DFT results

- Pb2SeTe [P4/mmm], P2/m order with 67% unlike pairs: PBE calculated band gap 0.2 eV; vs lab value: PbSe0.5Te0.5 (alloy, Fm-3m): band gap = 0.3 eV (300 K, optical gap)
- CdZn5Se6 [P3m1]: PBE+D3 calculated band gap 0.9 eV; vs lab value: CdZn5Se6 (alloy, F-43m): band gap = 2.43 eV (295 K, free-exciton photoluminescence)